Calculations on Pt substituting for Ru in BaLaRu2Ge2 [P4mm] (1 in 8) with r2SCAN yield a DOS near EF (about ±0.4 eV) of 0.616 states/eV per atom.
Calculations on cubic Ba2Sr6Au [Fm-3m, no. 225] with PBEsol yield a DOS near EF (about ±0.4 eV) of 1.250 states/eV per atom.
With r2SCAN, we obtain for double perovskite Ba2CoWO6 a DOS near EF (about ±0.4 eV) of 0.341 states/eV per atom, a spin polarisation in the vicinity of the Fermi level of -99.94 % and a largest atomic spin magnetic moment of 2.692 μB. In experiments on Ba2CoWO6 (Fm-3m), the ordered moment is 2 μB (cubic double perovskite, rock-salt ordered, powder, for Co, 2 K, neutron diffraction).
With r2SCAN, we obtain for hexagonal hafnium diboride a DOS near EF (about ±0.4 eV) of 0.093 states/eV per atom.
With HSE12s, we obtain for monoclinic BaGaP2O8 [C2/m, no. 12] a DOS near EF (about ±0.4 eV) of 0.478 states/eV per atom.
Calculations on a neutral Y monovacancy (V_Y) (next to 3 P and 2 Se) in monoclinic Y8P4Se3 [C2/m, no. 12] (30-atom simulation cell) with r2SCAN yield a DOS near EF (about ±0.4 eV) of 0.348 states/eV per atom.
With PBEsol, we obtain for Ge substituting for Ga (Ge_Ga) in tetragonal La3Ga4Cl [I4/mcm, no. 140] (1 out of 16) a DOS near EF (about ±0.4 eV) of 0.416 states/eV per atom.
Calculations on monoclinic Sc6Zr3SO2 [C2/m, no. 12] with PBEsol yield a DOS near EF (about ±0.4 eV) of 0.956 states/eV per atom, a Voigt–Reuss–Hill shear modulus of 33.93 GPa, an E_VRH of 90.43 GPa, a highest Γ-point phonon frequency of the simulation cell of 454.7 1/cm, an energy relative to the composition-weighted average of Sc2ZrO and Sc2ZrS in their Cmmm forms of 30.65 meV atom⁻¹ and a Poisson's ratio (Voigt–Reuss–Hill average) of 0.333.
Calculations on a neutral Pt vacancy (4-fold site) in Ca2Pt3AlGe4 [P-4m2] (30-atom cell) with PBEsol yield a DOS near EF (about ±0.4 eV) of 0.403 states/eV per atom.
With HISS, we obtain for Ti substituting for Sc (Ti_Sc) (10-fold site) in monoclinic Sc3FeSi3 [C2/m, no. 12] (1 out of 18) a DOS near EF (about ±0.4 eV) of 0.376 states/eV per atom.
Calculations on monoclinic Au3CuIn [P21/c, no. 14] with HSE06 yield a DOS near EF (about ±0.4 eV) of 0.232 states/eV per atom.
Calculations on C substituting for B (C_B) in tetragonal LaRu2In2B [P4/mmm, no. 123] (1 out of 4) with HSE06 yield a DOS near EF (about ±0.4 eV) of 0.275 states/eV per atom.
Calculations on C54 titanium disilicide with M11-L yield a DOS near EF (about ±0.4 eV) of 0.361 states/eV per atom.
Calculations on BaAg2Bi2 [Cmme] with HSE06 yield a DOS near EF (about ±0.4 eV) of 0.248 states/eV per atom.
Calculations on neutral antisite Ni on the Nb sublattice (Ni_Nb) in tetragonal NbNi2 [I4/mmm, no. 139] (27-atom simulation cell) with HISS yield a DOS near EF (about ±0.4 eV) of 0.378 states/eV per atom.
With r2SCAN, we obtain for Cu substituting for Ag (Cu_Ag) in tetragonal SrAgAl6 [P4/mmm, no. 123] (1 out of 4) a DOS near EF (about ±0.4 eV) of 0.251 states/eV per atom.